{"compound": "Ni2Si3", "space_group": "P6_3/mmc, #194", "method": "r2SCAN meta-GGA", "unit-cell edge length a [Å]": 3.656, "c lattice constant [Å]": 11.08, "mass per unit volume [g/cm3]": 5.221, "average nearest-neighbor distance [Å]": 2.311}
{"compound": "NaInTe2", "space_group": "P-4m2", "method": "PBEsol+D3(BJ)", "calculated minimum direct band gap [eV]": 0.740}
{"compound": "BaTiN2", "space_group": "I-42d", "system": "at 5 GPa", "method": "r2SCAN meta-GGA", "lowest ω_opt(Γ) (< 0 if imaginary) [cm⁻¹]": 86.53, "average electronic part of the relative permittivity": 7.059, "direction-averaged n(0)": 2.657, "linear birefringence (e-ray index minus o-ray index)": -0.167}
{"compound": "GeSi4Sn", "space_group": "Cm, #8", "method": "PET-OMat-S (machine-learned potential)", "lowest ω_opt(Γ) (< 0 if imaginary) [cm⁻¹]": 84.72, "mean phonon thermal conductivity κph at a temperature of 300 K [W/(m·K)]": 30.09, "Tr(κL)/3 at 300 K with zero isotopic mass variance [W/(m·K)]": 32.82}
{"compound": "α-H2Mg", "system": "under an applied pressure of 1.5 GPa", "method": "TM", "calculated minimum direct band gap [eV]": 4.951}
{"compound": "AlInN4Sc2", "space_group": "P4mm, #99", "method": "PET-OMAD-S+D3(BJ) (machine-learned potential)", "lowest ω_opt(Γ) (< 0 if imaginary) [cm⁻¹]": -43.85}
{"compound": "HfInZn", "space_group": "P6_3/mmc, #194", "method": "HSE06 hybrid DFT", "remark": "doubtful: it includes the strain energy of another functional's geometry", "E_f [eV/atom]": -0.20}
{"compound": "CuSbTe", "space_group": "Pnma, #62", "method": "PET-OMAD-S (machine-learned potential)", "V/N [Å3/atom]": 27.9}
{"compound": "BeGe2MgP4", "space_group": "I-4, #82", "system": "ε_biax = -1.2% in the (001) plane", "method": "r2SCAN meta-GGA", "lowest ω_opt(Γ) (< 0 if imaginary) [cm⁻¹]": 122.3, "average electronic part of the relative permittivity": 9.238, "direction-averaged n(0)": 3.039}
{"compound": "AsBe2P3Si2", "space_group": "C2, #5", "method": "r2SCAN meta-GGA", "orientationally averaged effective hole mass (harmonic average) [mₑ]": 0.284, "G_Hill [GPa]": 73.32, "modulus of elasticity (Hill average) [GPa]": 175.3, "isotropic Poisson ratio (VRH)": 0.195, "vL (polycrystal) [km/s]": 8.146}
{"compound": "CaMg3O2S2", "space_group": "C2, #5", "method": "SevenNet-l3i5+D3(BJ) (machine-learned potential)", "lowest ω_opt(Γ) (< 0 if imaginary) [cm⁻¹]": 128.4}
{"compound": "BaO2Zn", "space_group": "Cmcm, #63", "system": "+2% equibiaxial strain in (010), other strain components zero", "method": "r2SCAN meta-GGA", "calculated minimum direct band gap [eV]": 2.661}
{"compound": "Zr2RuSi2", "space_group": "Immm", "method": "HISS", "electronic density of states near the Fermi level (within about 0.2 eV) [states/eV per atom]": 0.435}
{"compound": "BaPdO3", "space_group": "P63/mmc", "method": "DD-r2SCANH", "calculated band gap [eV]": 3.54}
{"compound": "CGeNbTi", "space_group": "P-3m1, #164", "method": "DFT (PBEsol)", "bulk modulus K [GPa]": 185}
{"compound": "Au4Ag", "space_group": "I4/mmm", "method": "DFT (PBEsol)", "ρλ product along [001] [10⁻¹⁶ Ω m²]": 10.29}
{"compound": "In3LaY2", "space_group": "P4/mmm, #123", "method": "PBEsol+SOC", "electronic density of states near the Fermi level (within about 0.2 eV) [states/eV per atom]": 0.540}
{"compound": "Cr2Se3", "space_group": "R-3c, #167", "method": "HSE06 hybrid DFT", "calculated band gap [eV]": 0.46}
{"compound": "Cd2S2Te3Zn3", "space_group": "Cm, #8", "method": "PBE0-1/3", "V/N [Å3/atom]": 27.1}
{"compound": "15R-CSi", "space_group": "R3m, #160", "system": "uniaxially strained by -1.6% along [11-20]", "method": "r2SCAN meta-GGA", "lowest ω_opt(Γ) (< 0 if imaginary) [cm⁻¹]": 169.1}
{"compound": "LaMgZn", "space_group": "P-62m, #189", "method": "r2SCAN meta-GGA", "lowest ω_opt(Γ) (< 0 if imaginary) [cm⁻¹]": 73.37}
{"compound": "BaPtZn2Sn", "space_group": "I4mm", "method": "DFT (PBEsol)", "V/N [Å3/atom]": 22.6}
{"compound": "AlAsGaSb", "space_group": "Pmc2_1, #26", "system": "ε_biax = -0.5% in the (100) plane", "method": "r2SCAN meta-GGA", "remark": "without LO-TO splitting", "highest-frequency Γ mode without LO–TO splitting [cm⁻¹]": 357}
{"compound": "As4Ga6InSb3", "space_group": "Cm, #8", "method": "DFT-LDA", "remark": "doubtful: it includes the strain energy of another functional's geometry", "E_f [eV/atom]": -0.18}
{"compound": "AuCsKP", "space_group": "P2_1/m, #11", "system": "under an applied pressure of 2 GPa", "method": "r2SCAN meta-GGA", "maximum first-shell bond length around gold [Å]": 2.398, "ΔV/V [%]": -7.468}
{"compound": "Al4Ga2LaZn", "space_group": "P4/mmm, #123", "method": "DFT (PBEsol)", "lowest ω_opt(Γ) (< 0 if imaginary) [cm⁻¹]": 66.89, "basal-plane resistivity due to electron-phonon scattering at 300 K [μΩ·cm]": 14.79, "ρc (phonon-limited, 300 K) [μΩ·cm]": 35.56, "electron-phonon interaction constant lambda": 0.328, "mean free path le of conduction electrons at 300 K [nm]": 10.59}
{"compound": "GdO2Sc", "space_group": "R-3m, #166", "system": "under an applied pressure of 12 GPa", "method": "MACE-MPA-0 (machine-learned potential)", "V/N [Å3/atom]": 16.1}
{"compound": "In2Ir", "space_group": "Fm-3m, #225", "method": "rMGGAC", "electronic density of states near the Fermi level (within about 0.2 eV) [states/eV per atom]": 0.482, "mean magnitude of the group velocity on the Fermi surface [10⁵ m/s]": 8.640}
{"compound": "BBrO3Pb2", "space_group": "P321, #150", "method": "HSE06 hybrid DFT", "calculated minimum direct band gap [eV]": 4.425, "experimental value": "band gap = 3.33 eV (UV absorption edge)"}
{"compound": "L12 Fe3Pt", "method": "AM05", "electronic density of states near the Fermi level (within about 0.2 eV) [states/eV per atom]": 1.163, "mean magnitude of the group velocity on the Fermi surface [10⁵ m/s]": 3.156, "spin polarization near the Fermi level [%]": -36.83, "maximum spin magnetic moment on a single atom [Bohr magnetons]": 2.575, "experimental value": "ordered moment = 2.7 μB (for Fe)"}
{"compound": "Br2La2P", "space_group": "C2/m, #12", "method": "DFT-LDA", "electronic density of states near the Fermi level (within about 0.4 eV) [states/eV per atom]": 0.334}
{"compound": "AsAuO4Pb", "space_group": "P-1, #2", "method": "HSE06 hybrid DFT", "remark": "doubtful: it includes the strain energy of another functional's geometry", "E_f [eV/atom]": -1.02}